Crystal, Symmetry, Case, Method, Remark, Result, measured
α-MnMoO4, -, -, revTPSS, -, cell volume per atom 14.2 Å3/atom, volume 14.23 Å³/atom (diffraction)
β-MgMoO4, -, -, r²SCANh, -, "length of lattice vector a 10.266 Å; lattice constant b 9.253 Å; unit-cell edge length c 7.022 Å; ∠(a, c) 107.11 deg", -
hexagonal GaS, -, geometry optimized at the r²SCAN+rVV10 level, DD-r²SCANH with spin-orbit coupling, -, calculated lowest direct bandgap 3.26 eV, "smallest direct gap 2.8 eV (298 K, approximate one-photon absorption edge)"
BiCdO2Cl, P21/m, -, revPBE, it relaxed far from the starting structure, formation enthalpy -1.11 eV/atom, -
vacancy-ordered double perovskite Cs2TeBr6, -, -, revPBE, -, length of lattice vector a 11.877 Å, a = 10.873 Å (diffraction)
dolomite CaMg(CO3)2, -, -, GGA-PBEsol, -, calculated lowest direct bandgap 5.47 eV, -
anatase TiO2, -, -, r²SCAN+rVV10, the highest polar mode's, TO(Γ) frequency 435 cm⁻¹, -
CuB2O4, I-42d, -, HSE06+D3, -, calculated bandgap 3.80 eV, "optical gap 4.0 eV (roughly, the edge of charge-transfer absorption, at an unstated temperature)"
NaMnF3, Pnma, -, HSEsol, -, calculated lowest direct bandgap 4.88 eV, -
CaZn2, Imma, -, rVV10, -, K_0 45 GPa, -
rock-salt NaCl, -, -, DFT-LDA, -, optical permittivity ε_opt 2.67, electronic permittivity 2.33 (square of refractive index)
defect chalcopyrite ZnGa2Se4, I-4, -, PBE0, -, length of lattice vector a 5.592 Å; unit-cell edge length c 10.932 Å, "a = 5.496, c = 10.99 Å (defect chalcopyrite, 298 K, structure assignment uncertain)"